Computed values

Crystal & Space group & System & Method & Remark & Result & measured \\
\hline
ullmannite-type IrBiS & - & - & vdW-DF3-opt1 & - & average volume per atom 19.6 A^3/atom & - \\
Ti6O & P-31m & -2% uniaxial strain along [11-20] & GGA-PBEsol & - & calculated energy band gap 0.00 eV & - \\
Sn3SeS5 & R3 & - & DSH & - & calculated energy band gap 2.41 eV & - \\
LaPt2Al2 & P4/mmm & on the lattice of LaPt2Zn2 & HSE & without LO-TO splitting & top zone-centre optical mode 359 cm-1 & - \\
PdNi2Ga & P4/mmm & +1.6% biaxial strain in the (110) plane, other dimensions held & r²SCAN & - & mean NN distance 2.580 Å; shortest Ga–neighbor distance in the first coordination shell 2.580 Å; distance from gallium to the furthest atom in its first coordination sphere 2.634 Å & - \\
AgCuHgSiSe4 & I-4 & - & GGA-PBEsol & - & stiffness matrix element C44 26.77 GPa; Poisson's ratio (Voigt–Reuss–Hill average) 0.361; isotropic aggregate VP 3.761 km/s; transverse sound velocity vt of the polycrystalline aggregate 1.752 km/s; θD^el 205.1 K & - \\
1T-HfSe2 & P-3m1 & +3.6% shear strain between [1-100] and [11-20] & LDA & - & calculated energy band gap 0.00 eV & unstrained HfSe2 (CdI2 type, P-3m1): band gap 1.13 eV (indirect, optical absorption) \\
ordered GeTeS0.5Se0.5 & Cm & - & optB88-vdW & doubtful: it includes the strain energy of another functional's geometry & E_f -0.10 eV atom⁻¹ & - \\
Ti3CoIr2Al6 & Cmmm & at 20 GPa & GGA-PBEsol & - & average volume per atom 12.9 A^3/atom & - \\
Cu2CoCrO4 & C2/m & +2.4% biaxial strain in the (001) plane & HISS & - & maximum site-projected spin moment 2.620 μB; energy difference ΔE with respect to the unstrained lattice 11.88 meV per atom; average in-plane stress (tensile positive) 7.474 GPa & - \\
rhombohedral BaTiO3 & - & +0.75% uniaxial strain along [11-20] & rigid-ion Morse (force field) & doubtful & energy difference ΔE with respect to the unstrained lattice 0.506 meV per atom; σ_uniaxial (tensile > 0) 1.646 GPa & - \\
NbWHfC3 & P3m1 & - & GGA-PBEsol & without LO-TO splitting & top zone-centre optical mode 749 cm-1 & - \\
Co2GaGe & Fm-3m & +1.5% biaxial strain in the (001) plane & rev-vdW-DF2 & - & average volume per atom 12.2 A^3/atom & - \\
Ba2Ag2SeTeH2 & P4mm & - & HISS+SOC & - & calculated energy band gap 2.50 eV & - \\
Zr2TiCu & P4/mmm & - & HISS & - & average volume per atom 18.9 A^3/atom & - \\
V4GaPb & P4/mmm & - & GGA-PBEsol & without LO-TO splitting & top zone-centre optical mode 340 cm-1 & - \\
RbLiTeCl6 & P312 & - & GGA-PBEsol & - & total (electronic + ionic) dielectric constant 8.4 & - \\
ordered RbKSe0.75S0.25 & Pm & - & optB88-vdW & - & calculated energy band gap 1.96 eV & - \\
AgTaF6 & R-3m & - & LDA & - & average volume per atom 12.5 A^3/atom & AgTaF6 (P42/mcm): volume 14.98 Å³/atom (diffraction) \\
K2HgSe & Fm-3m & - & HSE & - & E_f -0.83 eV atom⁻¹ & - \\
BaCF & C2/m & - & PET-MAD-S 1.6 (machine-learned potential) & - & shear modulus (VRH average) 19.91 GPa; Young's modulus (Voigt–Reuss–Hill average) 52.45 GPa; Poisson's ratio (Voigt–Reuss–Hill average) 0.317; isotropic aggregate VP 4.145 km/s; transverse sound velocity vt of the polycrystalline aggregate 2.144 km/s; θD^el 256.9 K & - \\
Na2TlBiI4Br2 & P1 & - & GGA-PBEsol & - & minimum optical phonon frequency ω_min at the Γ point (imaginary modes negative) 26.93 cm-1; ⟨ε∞⟩ 4.921; orientationally averaged refractive index in the long-wavelength limit 2.218 & - \\
Mo2C & P-3m1 & - & GGA-PBEsol & without LO-TO splitting & top zone-centre optical mode 624 cm-1 & - \\
LiRuBi2O6 & R3 & - & HISS & not the ground state & average volume per atom 12.5 A^3/atom & - \\